DFT results

Crystal & Space group & Case & Functional & Result & experiment \\
\hline
Ta2HgBr6 & C2/m & - & r2SCAN+D3(BJ) & average distance from the Hg site to its 6 nearest neighbors 3.509 Å & - \\
NaAlSe2 & I-42d & in the AgAlSe2 lattice & mBEEF & computed bandgap 4.04 eV & - \\
cubic BaTiO3 & Pm-3m & at 16 GPa & LDA & V/N 11.5 Å^3/atom & BaTiO3 (Pm-3m) at ambient pressure: volume 12.89 Å³/atom (diffraction) \\
BaLa4Y4 & I4/mmm & in the BaEu4Y4 lattice & r2SCAN & C33 30.79 GPa; C44 23.53 GPa; Poisson's ratio (Voigt–Reuss–Hill average) 0.280; longitudinal sound speed in the polycrystalline material 2.750 km/s; aggregate shear-wave velocity V_S 1.520 km/s; Θ_D (elastic) 148.9 K & - \\